| Formula | Symmetry | Case | Method | Remark | Result | expt. |
|---|---|---|---|---|---|---|
| AuAgPd2In2 | P-6m2 | - | PET-OMat-S (machine-learned potential) | - | elastic constant C44 6.31 GPa; Poisson's ratio (Hill average) 0.439; longitudinal speed of sound in a polycrystal 3.255 km/s; transverse speed of sound in a polycrystal 1.075 km/s; elastic Debye temperature 138.2 K | - |
| Cd2BiVO6 | Cmc21 | - | PBE+U | - | lattice constant a 8.883 Å; lattice constant b 11.61 Å; lattice constant c 5.706 Å | a = 8.652, b = 11.474, c = 5.653 Å (single crystal, 293 K, single-crystal X-ray diffraction, on the paper's own axes) |
| Ga3AlSb3As | Amm2 | +1.2% biaxial strain in the (001) plane | DFT (LDA) | doubtful: the gap is so narrow that the bands may be crossed or inverted | theoretical band gap 0.11 eV | - |
| MgCNi3 | Pm-3m | +1.6% uniaxial strain along [001] | DFT-PBE | - | density of states within about 0.2 eV of the Fermi level 0.881 states/eV per atom; energy relative to the unstrained cell 2.190 meV/atom; uniaxial stress, positive in tension 3.959 GPa | - |
| BiPt2SrP | I4mm | - | DFT (LDA) | doubtful: it includes the strain energy of another functional's geometry | formation energy -0.61 eV per atom | - |
| ordered ZrCoSb0.75P0.25 | P-43m | - | PET-OMat-S (machine-learned potential) | - | longitudinal speed of sound in a polycrystal 5.558 km/s; transverse speed of sound in a polycrystal 3.272 km/s; elastic Debye temperature 411.6 K | - |
| NiCoFe2 | Cm | - | DFT-PBE | - | lattice constant a 8.394 Å; lattice constant b 2.503 Å; lattice constant c 4.377 Å; density 8.393 g/cm³; mean distance to the nearest neighbour 2.481 Å; β of the conventional cell 99.43 ° | - |
| ScAg2Mg | Fm-3m | - | PET-OMat-S (machine-learned potential) | - | shear modulus (Hill average) 23.23 GPa; Young's modulus (Hill average) 62.99 GPa; elastic constant C11 88.80 GPa; elastic constant C12 64.86 GPa; elastic constant C44 36.13 GPa; Poisson's ratio (Hill average) 0.356 | - |
| ordered HfSn0.25Ge0.25Si0.5O4 | P-4m2 | +0.8% axial strain in the [001] direction | DFT-PBEsol | - | mean transverse strain -0.254 % | - |
| AgNi2Mn3P3 | Amm2 | -0.8% (001) biaxial strain | RPBE | - | magnetic moment 0.72 μB per atom | - |
| PbV3CdO9 | Cc | - | PBE+U | - | volume 13.8 Å³ per atom | - |
| Al2Li3 | R-3m | - | DFT-r2SCAN | - | lattice constant a 4.439 Å; density 1.546 g/cm³; mean distance to the nearest neighbour 2.720 Å; shortest distance from Al to its first shell of neighbours 2.700 Å | a = 4.482, c = 14.18 Å (powder X-ray diffraction) |
| ordered HgSe0.75Te0.25 | P3m1 | - | SevenNet-0 (machine-learned potential) | - | formation energy -0.20 eV per atom | - |
| PtBaSi | P2_13 | - | PET-OMAD-S (machine-learned potential) | - | formation energy -0.96 eV per atom | - |
| In3NPAs | P3m1 | - | PET-OMat-S (machine-learned potential) | without LO-TO splitting | highest zone-center phonon 470 cm⁻¹ | - |
| NiCoMo2Si2 | R-3m | -0.75% axial strain in the [11-20] direction | DFT-PBEsol | - | density of states within about 0.2 eV of the Fermi level 0.680 states/eV per atom; energy relative to the unstrained cell 0.415 meV/atom; uniaxial stress, positive in tension -0.995 GPa | - |
| beta-Ga2O3 | C2/m | [010] axis strained by +3%, remaining dimensions unchanged | HSE06@PBE | - | theoretical band gap 3.36 eV | unstrained Ga2O3 (C2/m): band gap = 4.85 eV (300 K) |
| Ta2NbN3 | P-6m2 | - | PET-OMat-S (machine-learned potential) | - | bulk modulus 317 GPa | - |
| TlMnPO4 | P21/c | - | PBE+U | - | formation energy -2.30 eV per atom | - |
| In4N3As | Amm2 | +2% (010) biaxial strain | DFT (LDA) | - | volume 18.4 Å³ per atom | - |
| ZrOSe | P-4m2 | - | DFT-PBEsol | - | electron effective mass 0.47 electron masses | - |
| Bi3SbSeTe5 | Cm | - | PBE+D3(BJ) | - | volume 32.0 Å³ per atom | - |
| MnIrSb | F-43m | fixed NiMnSb cell | DFT-PBEsol | - | elastic constant C12 241.6 GPa; elastic constant C44 49.40 GPa; largest spin moment on one atom 3.025 μB; Poisson's ratio (Hill average) 0.420; longitudinal speed of sound in a polycrystal 5.134 km/s; transverse speed of sound in a polycrystal 1.901 km/s | - |
| Zn3P2 | Ia-3 | at p = 15 GPa | HSE06@PBE | - | theoretical band gap 0.86 eV | Zn3P2 (tetragonal, P42/nmc) at ambient pressure: band gap = 1.5 eV (direct) |